DFT results

Pb₂TeSe in P4/mmm, No. 123; WC; theoretical band-gap energy: 0.00 eV; vs expt.: PbSe0.5Te0.5 (alloy, Fm-3m): band gap 0.3 eV (300 K, optical gap)
Ti₄Co in Ibam, No. 72; HLE17; theoretical band-gap energy: 0.00 eV
Nb₂Pt₂Se₅Te₃ in P3m1, No. 156; HSE06+D3(BJ); theoretical band-gap energy: 0.00 eV
CsIn₂P in I4₁/amd, No. 141; DFT-HSE06; theoretical band-gap energy: 0.00 eV
GaAl₃BP₅ in R3m, No. 160, (101̄0) biaxial strain, ε = +0.5%; DFT-HSE06; theoretical band-gap energy: 1.82 eV
Ca₃CrN₃ in Cmcm, No. 63; DFT-r2SCAN; theoretical band-gap energy: 0.00 eV
Tl4SSe in C2/m; DFT-HSE06; theoretical band-gap energy: 0.00 eV
CSe₂ in Pnma, No. 62, under 4 GPa pressure; rVV10; theoretical band-gap energy: 1.03 eV
NaLiMgZrSe₄ in P2/m, No. 10, -1.5% strain along [100], no Poisson relaxation; revPBE0; theoretical band-gap energy: 2.00 eV
SiTe2 in P63/mmc; DFT (LDA); theoretical band-gap energy: 0.00 eV
In₂Ga₂Se₃S in Fmm2, No. 42; DFT-PBEsol; theoretical band-gap energy: 0.00 eV
Tl₄SnSe₈ in R3m, No. 160, -2.25% strain along [0001], no Poisson relaxation; SCAN+rVV10; theoretical band-gap energy: 0.00 eV
Cd4MnS4Se in I-4, spins alternating (101) planes; DFT-r2SCAN; theoretical band-gap energy: 1.43 eV
TeSeO₄ in Pmm2, No. 25; HSE06+D3(BJ); theoretical band-gap energy: 2.56 eV
AlBN₂ in R3m, No. 160; DFT-HSE06; theoretical band-gap energy: 4.47 eV
Mg₃CdHfO₆ in R3m, No. 160; DFT (LDA); theoretical band-gap energy: 0.00 eV
MoIrNi in P2₁/m, No. 11, (001) biaxial strain, ε = -1.5%; HSEsol; theoretical band-gap energy: 0.00 eV
RhPtNiGa in F4̄3m, No. 216; DFT-PBEsol; theoretical band-gap energy: 0.00 eV
CrCo₄Ga₃ in P4/mmm, No. 123, under 16 GPa pressure; DFT-HSE06; theoretical band-gap energy: 0.00 eV
W₂Ga₃ in P1̄, No. 2; DFT-PBEsol (remark: doubtful: it relaxed to a cell whose proportions differ from the given one's by over 8%); theoretical band-gap energy: 0.00 eV
AlB₆P₇ in R3, No. 146; r2SCANh; theoretical band-gap energy: 2.00 eV
CN₆O in Pnma, No. 62, under 3 GPa pressure; DFT (LDA); theoretical band-gap energy: 3.23 eV
CoB in Pnma, No. 62; r2SCAN-L; theoretical band-gap energy: 0.00 eV; vs expt.: band gap 0 eV (a metal, no gap)
Ba₃As₂Sb in P6̄2m, No. 189, ε_biax = -3.6% in the (101̄0) plane, all other strains zero; DFT-r2SCAN; theoretical band-gap energy: 0.42 eV
beta-CuCNS in R3m, No. 160; mBEEF; theoretical band-gap energy: 2.60 eV; vs expt.: band gap 3.6 eV (beta, hexagonal (rhombohedral), powder, UV-visible absorption)
MnIrCoGe in F-43m; MS0; theoretical band-gap energy: 0.00 eV
CsRbCu₄Cl₄I₂ in Pm, No. 6; DSH; theoretical band-gap energy: 5.22 eV
MnFeGe2 in Cmmm; PBEsol+DMFT; theoretical band-gap energy: 0.00 eV
Y₃C in R3̄m, No. 166, under 1.5 GPa pressure; DFT-PBEsol; theoretical band-gap energy: 0.00 eV
SrPb₅Te₆ in C2/m, No. 12; LAK; theoretical band-gap energy: 1.56 eV
pyrochlore Sc₂Si₂O₇; r2SCAN0; theoretical band-gap energy: 6.83 eV
FeNi₅As in P4/mmm, No. 123, under 7.5 GPa pressure; DFT-HSE06; theoretical band-gap energy: 0.00 eV